Computed values

Formula; Symmetry; System; experiment; Functional; Remark; Result
GaAlSb2; P3m1; (11-20) surface, 6.5 Å film; -; PBE; doubtful: it includes the strain energy of another functional's geometry; surface energy σ 0.4 J/m²
δ-titanium hydride(1 1 1) surface; -; 7.7 Å film; -; PBEsol; doubtful: it includes the strain energy of another functional's geometry; surface energy σ 1.6 J/m²
triclinic ordered Mg₀.₂₅Zn₀.₇₅Sn₀.₅Ge₀.₅N₂; P1; -; -; PBE; -; average distance from Mg to its 4 nearest neighbors 2.069 Å
orthorhombic ordered PbS₀.₇₅Se₀.₂₅; Pmmm; -; -; r2SCAN; -; atomic volume 27 Å3/atom
AlZnPd; -; (110) thin film, about 8 Å thick, with Ag for the outermost Zn; -; PBEsol; -; "average nearest-neighbor distance ⟨dNN⟩ 2.512 Å; vertical distance between the top and bottom atoms 6.563 Å; nearest-neighbour separation between a substitutional atom and the host film 2.643 Å"
Ta2ReRu; Fm-3m; (110) surface, 6.8 Å film; -; PBE; -; "average nearest-neighbor distance ⟨dNN⟩ 2.701 Å; film thickness t from the outermost nuclear positions 4.495 Å; minimum atomic pair distance r_min 2.653 Å"
tetragonal NbTaMgO₆(1 0 0) surface; P4̄2₁m; 9.5 Å film; -; r2SCAN; -; E_vac − E_CBM 5.0 eV
monoclinic HCrO₂; Pm; neutral V_{Cr} defect, 32-atom cell; -; PBEsol; -; "M_tot per cell 2.003 μ_B; maximum site-projected spin moment 2.548 μ_B"
orthorhombic CoFe₃B₄; Amm2; Mn_{Fe} defect (site 1 of 2), 1 in 9; -; PBEsol; -; "unit cell dimension a 5.958 Å; unit-cell parameter b 2.835 Å; c-axis length 7.323 Å; average bond length at the dopant site (7 nearest neighbors) 2.137 Å; relative change in mean atomic volume 0.575 %"
orthorhombic GaBNAs; Pmn2₁; -; -; r2SCAN; -; "unit cell dimension a 3.293 Å; unit-cell parameter b 5.650 Å; c-axis length 5.443 Å; calculated density 5.558 g/cc; average nearest-neighbor distance ⟨dNN⟩ 1.796 Å; average distance from As to its 3 nearest neighbors 2.078 Å"
SnHfO3; R-3; sheet, 1 layer; -; LAK; -; calculated VBM–CBM gap 4.0 eV
C15 Ir₂Y; -; neutral Ir_{Y} defect, 24-atom cell, Ir-rich; -; PET-OMAD-S (machine-learned potential); -; defect formation energy 1.2 eV
orthorhombic ordered Sc₀.₅In₀.₅N(0 1 0) surface; Pmmn; 9.1 Å film; -; PBE; -; calculated Eg^dir 1.607 eV
α-iron(0 0 1) surface; -; 5.7 Å film; Fe (Im-3m): mean surface energy = 1.95 J/m² (in ultra high vacuum or helium); MACE-MPA-0 (machine-learned potential); -; surface energy σ 2.5 J/m²
monoclinic Ta₂HfMgO₈; C2; neutral Mg_{Ta} defect (site 1 of 2), 24-atom cell; -; PW91; -; "M_tot per cell 3 μ_B; maximum site-projected spin moment 0.569 μ_B"
B20 rhodium silicide; -; neutral V_{Rh} defect, 32-atom cell, Si-rich; -; r2SCAN; doubtful; defect formation energy 0.3 eV
monoclinic SnSi₃CGe₃; Cm; -; -; PET-OMAD-S (machine-learned potential); without LO-TO splitting; top zone-centre optical mode 696 cm⁻¹
tetragonal ordered Hf₀.₅Zr₀.₅N; I4₁/amd; -; -; PET-OMAD-S (machine-learned potential); -; "G_VRH 145.7 GPa; Young's modulus (Voigt–Reuss–Hill average) 367.1 GPa; elastic constant C11 560.4 GPa; elastic constant C12 101.7 GPa; elastic constant C13 102.0 GPa; elastic constant C33 561.6 GPa"
rhombohedral InSbSe₃; R3m; nanosheet, 2 layers; bulk InSbSe3 (Pnma): band gap = 0.92 eV (optical measurement); r2SCAN+D3(BJ); -; calculated Eg^dir 0.951 eV
orthorhombic ordered Zr₀.₅Ti₀.₅Sn; Pmn2₁; -; -; PBE; doubtful: it includes the strain energy of another functional's geometry; formation energy per atom -0.3 eV per atom
orthorhombic Al₃In₃P₃Sb₂As; Pmm2; -; -; PBE; -; B0 55 GPa
monoclinic Al₂NP; Cm; neutral V_{P} defect, under -2.25% of biaxial strain in the (10-10) plane (on the ordered crystal's own axes), 32-atom cell, from the pure elements; -; LDA; doubtful: it includes the strain energy of another functional's geometry; defect formation energy 1.8 eV
rhombohedral ordered InP₀.₅As₀.₅(112̄0) surface; R3m; 6.3 Å film; -; PBE+D3(BJ); -; E_vac − E_CBM 4.4 eV
Ca₂SrF₆; -; (110) thin film, about 10 Å thick ({111} on the underlying cubic axes), with Br for the outermost F; -; PBE0@PBE; -; calculated VBM–CBM gap 6.2 eV
monoclinic ZnMn₃F₈; P2/m; -; -; SevenNet-0 (machine-learned potential); -; Debye temperature from elastic wave velocities 366.8 K
hexagonal InAg(112̄0) surface; P6̄m2; 4.8 Å film; -; LDA; -; calculated VBM–CBM gap 0.0 eV
monoclinic SnPbAg₂Se₄; C2; -; -; SevenNet-l3i5 (machine-learned potential); -; atomic volume 31 Å3/atom
tetragonal GaAlZnSe₄; I4̄; neutral Ga_{Al} defect, 35-atom cell; -; PBEsol; -; "calculated largest gap near EF 1.790 eV; calculated highest occupied to lowest unoccupied eigenvalue gap 1.790 eV"
ZrTi2N3; Immm; (001) surface, 4.6 Å film; -; r2SCAN; -; surface energy σ 3.2 J/m²
In2TeS; Pmn21; (100) surface, 8.4 Å film; -; HSE06; -; ionization potential (IP) 5.8 eV
CoNiGe2; Pmc21; (010) surface, 11.9 Å film; -; MACE-MPA-0 (machine-learned potential); -; surface energy σ 1.8 J/m²
monoclinic ordered In₀.₇₅Ga₀.₂₅Se; Cm; -; -; PBE+D3(BJ); -; reciprocal of the direction-averaged inverse hole effective mass 0.123 m_e